Computed values

Au2 Sn1 Th1 (210) (space group No. 225)
functional: r2SCAN
work function Φ: 4.15 eV

Bi1 La2 O2 (space group No. 139)
functional: r2SCAN
plasma energy (minimum over polarisation directions): 0.16 eV
principal plasma energy ratio ħω_p,mid/ħω_p,max: 1
solar absorption efficiency of a flat surface: 52 %
light transmittance τ_v of a layer of thickness 10 nm under daylight illumination: 92 %
localised surface plasmon Q factor (−ε_1/ε_2) for 633 nm light: 0.00
spectral reflectance at 633 nm: 39 %

C4 O1 Sc1 Zr4 (space group No. 87), spin-orbit: if heavy
functional: r2SCAN
r2SCAN resistivity of a square wire of width 8 nm at 300 K, including any spin-orbit correction: 26.3 uOhm cm

Mg1 N3 Zr2 (001) (space group No. 139)
functional: r2SCAN
work function Φ: 2.30 eV

C1 In1 Ti2 (space group No. 166), spin-orbit: if heavy
functional: r2SCAN
ρ_ph(300 K) along the most conductive axis: 10.52 uOhm cm
ratio of the largest to the smallest principal resistivity: 3.73
electrical resistivity due to phonon scattering at 77 K in the Ziman approximation, using r2SCAN with any correction for spin-orbit interaction: 1.27 uOhm cm
relative increase in electron-phonon resistivity with temperature at 300 K in r²SCAN (spin-orbit correction included, if any): 0.429 % per K
r2SCAN Drude scattering time τ of electrons at 300 K, including any SOC correction: 25.9 fs
bare plasma frequency from the r2SCAN functional, after any correction for spin-orbit effects: 3.68 eV

W7MoTe16 (space group Pm)
functional: r2SCAN+rVV10
remark: without scattering by electrons; metallic, and in good metals electrons carry most of the heat; the lattice part leaves out scattering by electrons, so may be too high
lattice thermal conductivity along the a axis at 300 K from the Boltzmann transport equation with r2SCAN: 14.26 W/m-K
r2SCAN lattice thermal conductivity κ_L in the b direction at 300 K from the phonon Boltzmann equation: 11.33 W/m-K
r2SCAN BTE lattice thermal conductivity along c at 300 K: 0.86 W/m-K
lattice contribution to the thermal conductivity at 300 K (directional average, single isotope per element, r2SCAN + BTE): 9.00 W/m-K
r2SCAN-BTE phonon thermal conductivity at 300 K, maximised over all directions: 14.26 W/m-K

Al2 H2 N8 Ti5 (space group No. 164), spin-orbit: if heavy
functional: linear response in r2SCAN
λ_ep: 0.92

Ag1 Bi1 S2 (space group No. 166), wavelength: 248
functional: HSE06
HSE06 refractive index at 248 nm: 1.51
birefringence at 248 nm from the HSE06 band structure: 0.183

B1 Re2 V1 (space group No. 63)
functional: r2SCAN
B_0: 335 GPa

Cu (100)
functional: r2SCAN
work function Φ: 4.56 eV
measured: work function 4.65 eV (fcc, (100) face, UPS)

Eu1 In1 Zn1 (space group No. 62)
functional: r2SCAN, Reuss's bound at 300 K
r2SCAN Reuss-averaged bulk modulus at 300 K: 43.8 GPa

Hg1 I3 Sb1 Zn2 (122) (space group No. 25)
functional: r2SCAN+rVV10
E_surf: 0.23 J/m2